First-principles data

Na$_{3}$H$_{2}$I, (100)-oriented film, slab thickness of about 9 Å, surface indexed in the ordered cell by MS1 -> electron affinity 1.0 eV
LN-type ZnSnO$_{3}$, Re$_{Zn}$ defect, substitution level 1/8 by DFT (LDA) (remark: doubtful: it includes the strain energy of another functional's geometry) -> substitution energy 4.1 eV
Zr$_{2}$Fe$_{2}$In in P4/mbm, #127, Ta$_{Zr}$ defect, substitution level 1/12 by DFT (LDA) -> density of states within about 0.4 eV of the Fermi level 1.073 states/eV per atom, spin polarisation near the Fermi level -22.43 %, net spin moment of the cell 14.9 μB, largest spin moment on one atom 1.497 μB
Si$_{2}$CSn in Fmm2, #42 by DFT-PBEsol -> bulk modulus 100 GPa
MgCu$_{2}$SiSSe$_{3}$ in Cm, #8 by DFT (r2SCAN) -> mean electron mass 0.19 electron masses
Na6WP4 in P63mc, As substituting for P (7-fold site), 1 in 16 by SevenNet-0 (machine-learned potential) -> substitution energy 0.1 eV
Pb$_{4}$Si$_{4}$Ge$_{5}$C$_{3}$ in Imm2, #44 by DFT (r2SCAN) -> energy of formation 0.5 eV per atom
gupeiite (Fe$_{3}$Si), Ir$_{Si}$ defect, substitution level 1/8 by DFT (r2SCAN) -> lattice constant a 5.662 Å, mean distance from the doped site to its 8 nearest neighbours 2.494 Å, change in volume per atom 2.198 %
ordered Ga$_{0.25}$Al$_{0.75}$As$_{0.25}$Sb$_{0.75}$ in P3m1, #156, (11$\bar{2}$0) surface, 6.4 Å thin film by DFT (LDA) -> ionization potential 5.2 eV
HBiSe$_{2}$O$_{6}$ in Cc, #9, 2D form, 1L by SCAN (remark: doubtful) -> ionization potential 6.5 eV
tusionite (MnB$_{2}$SnO$_{6}$), neutral H$_{i}$ defect, calculated in a cell of 40 atoms by RS-DDH (remark: doubtful) -> calculated widest gap near the Fermi level 2.097 eV
CuSiO$_{3}$ in Pmma, #51, Fe$_{Si}$ defect, substitution level 1/6 by r2SCAN+rVV10 (remark: not the ground state) -> calculated widest gap near the Fermi level 0.729 eV, calculated gap between filled and empty levels 0.000 eV [experimental value: undoped CuSiO3 (dehydrated dioptase, R-3): band gap = 3.52 eV (powder, 300 K, UV-VIS reflectance)]
TiTa$_{6}$Nb$_{2}$ in P$\bar{3}$m1, #164 by DFT-PBEsol (remark: without LO-TO splitting) -> top optical phonon 200 cm⁻¹
TaW$_{3}$S$_{2}$Se$_{6}$ in Pm, #6, neutral W$_{Se}$ defect (site 5 of 6), supercell size: 24 atoms, reference: pure elements by rVV10 -> defect formation energy 5.1 eV
SrGe$_{2}$As$_{2}$, neutral V$_{Ge}$ defect in a sheet, calculated in a cell of 35 atoms by DFT (r2SCAN) -> height between the outermost atoms 6.667 Å, mean outward shift of the defect site's first shell of neighbours 0.052 Å, largest shift of a host atom 0.162 Å
SrFeO$_{2}$Cl in C2/m, #12, (100) surface, 9.5 Å thin film by DFT (r2SCAN) (remark: not the ground state) -> net moment 0.8 μB per atom
Y6Au4AlGa in I4/mmm by DFT-PBEsol -> volume 22 Å³ per atom
Hg$_{3}$STe$_{2}$ in Imm2, #44 by Stillinger-Weber (force field) -> bulk modulus 48 GPa
NbRu2RhAl2 in P4mm, (110) surface, 8.6 Å film by DFT (LDA) -> work function 4.9 eV
ordered SrNi$_{2}$Ge$_{0.5}$Si$_{0.5}$ in P$\bar{3}$m1, #164, (10$\bar{1}$0) surface, 7.0 Å thin film by WC -> work function 2.6 eV
cubic NbC, Br$_{C}$ defect, substitution level 1/16 by OFR2 -> density of states within about 0.4 eV of the Fermi level 0.328 states/eV per atom
Mg$_{2}$Zn$_{4}$SeTe$_{5}$ in P3m1, #156, neutral Zn$_{Mg}$ defect (site 1 of 2), calculated in a cell of 36 atoms by hybrid DFT (HSE06) -> calculated widest gap near the Fermi level 1.759 eV, calculated gap between filled and empty levels 1.759 eV
Mn$_{4}$Al$_{3}$, (001)-oriented film, ~10 Å thick ({100} of the parent cubic lattice), outermost Al replaced by Ga by TASK -> density of states within about 0.2 eV of the Fermi level 0.422 states/eV per atom, spin polarisation near the Fermi level -7.22 %, largest spin moment on one atom 3.282 μB
CuGaTe$_{2}$ in P3m1, #156, (11$\bar{2}$0) surface, 6.4 Å thin film by hybrid DFT (HSE06) -> calculated band gap 1.2 eV [experimental value: bulk CuGaTe2 (chalcopyrite, I-42d): band gap = 1.24 eV (direct)]
Li2PdI6 (lithium palladium iodide) in P-31m, no. 162, 2D sheet, 2 monolayers by rev-vdW-DF2 -> ionization potential 6.3 eV
LaAuAsH in P3m1, (11-20) surface, 13.0 Å film by DFT (r2SCAN) -> ionization potential 4.1 eV
YCuMnTe$_{3}$ in Cmcm, #63, 2D form, 1L by PBEsol+DMFT -> largest lasting moment of a d shell in the paramagnet 4.195 μB, largest instantaneous moment of a d shell 4.253 μB
CoPt$_{5}$ in P4/mmm, #123, (110) surface, 7.7 Å thin film by DFT (LDA) -> work function 5.6 eV
ordered PbS$_{0.2}$Te$_{0.8}$ in C2/m, #12, (010) surface, 4.5 Å thin film by DFT-PBEsol -> electron affinity 3.6 eV
Sc$_{8}$MnFeCu$_{6}$ in Fmmm, #69 by DFT (r2SCAN) -> energy of formation -0.2 eV per atom
CaCu3S3 in R-3, Ba substituting for Ca, 1 in 8 by r2SCAN+SOC (remark: doubtful: it includes the strain energy of another functional's geometry) -> substitution energy 0.6 eV
Sr$_{3}$Au$_{2}$Ga$_{4}$ in C2/m, #12, (010) surface, 4.5 Å thin film by MACE-MPA-0 (machine-learned potential) -> surface energy 0.7 J/m²